First-principles data

r2SCAN+U run on LaFeO4 (space group Cmc21, No. 36) finished: average volume per atom = 11.9 Å³ per atom
r2SCAN+rVV10 run on Bi2O3 (space group Iba2, No. 45) finished: ΔHf = -1.32 eV atom⁻¹ [expt.: Bi2O3 (P21/c): formation enthalpy = -577 kJ/mol (298 K)]
DFT-r2SCAN run on GdMn2H6 (space group F-43m, No. 216) finished: modulus of rigidity = 50 GPa, E-modulus = 127 GPa
DFT-PBEsol run on SrNi6 (space group P-31m, No. 162) (remark: the magnetic order is undecided) finished: net magnetic moment μ = 0.44 Bohr magnetons per atom
DFT-r2SCAN run on SrCaRu2O6 (space group Pmc21) finished: ρ = 6.01 g/cc, energy relative to the most stable decomposition products = 10 meV atom⁻¹, E_coh = 5.40 eV atom⁻¹, N(EF) = 0.29 per eV per atom
DFT-r2SCAN run on LiBO2 (space group P21/c, No. 14) finished: ΔHf = -2.52 eV atom⁻¹ [expt.: formation enthalpy = -1019.2 kJ/mol (monoclinic, 298 K)]
DFT-r2SCAN run on Ca3LaFe4O12 (space group Cm, No. 8) finished: ΔHf = -2.41 eV atom⁻¹
DFT-PBEsol run on NiAu (space group P4/mmm) finished: average volume per atom = 13.7 Å³ per atom
r2SCAN+U run on BaFeTeO6 (space group C2/c, No. 15) (remark: the magnetic order is undecided) finished: site magnetic moment (max.) = 3.42 μB, volume magnetization μ0M = 0.35 T, energy gain of the FM state over the most stable alternative spin configuration = 0.0 meV per magnetic atom
DFT-HSE06 run on CsFe(CO3)2 (space group R-3, No. 148) finished: net magnetic moment μ = 0.00 Bohr magnetons per atom
DFT-r2SCAN run on Cs2LiLuSb2 (space group P-4m2, No. 115) finished: ρ = 5.04 g/cc, energy relative to the most stable decomposition products = -34 meV atom⁻¹, E_coh = 2.93 eV atom⁻¹
optB86b-vdW run on NaCuSe (space group P4/nmm, No. 129) finished: average volume per atom = 18.8 Å³ per atom [expt.: volume = 19.11 Å³/atom (diffraction)]
r2SCAN+rVV10 run on CuCoSe2Br4 (space group C2, No. 5) finished: average volume per atom = 24.4 Å³ per atom
r2SCAN linear response run on LiFe2F6 (space group P42nm, No. 102) finished: energy width of the spin-wave dispersion from a linear-response (LR) calculation = 46 meV, paramagnetic Curie temperature θp from linear-response theory = -123 K, spin-wave velocity vsw from linear-response theory = 9.5 km s⁻¹
DFT-PBE run on KMnCrF6 (space group F-43m, No. 216) finished: energy relative to the most stable decomposition products = -10 meV atom⁻¹
r2SCAN+rVV10 run on LiLaS2 (space group R-3m, No. 166) finished: net magnetic moment μ = 0.00 Bohr magnetons per atom